compound & symmetry & system & method & result & experiment \\
\hline
CuAu-ordered AISe & - & -1.5% biaxial strain in the (110) plane & PBEsol & volume per atom 27 Å3/atom & unstrained AgInSe2 (I-42d): volume = 27.00 Å³/atom (diffraction) \\
CsCdI2Br & Pmmm & -1.2% uniaxial strain along [010] & PBEsol & average high-frequency dielectric constant 4.586 & - \\
ordered AlP$_{0.5}$As$_{0.5}$ & P$\bar{4}$m2 & on the lattice of Ga2PAs & PBE & m$_e$* 0.30 m_e & - \\
GeSi$_5$C$_6$ & P3m1 & - & PBE & m$_e$* 0.44 m_e & - \\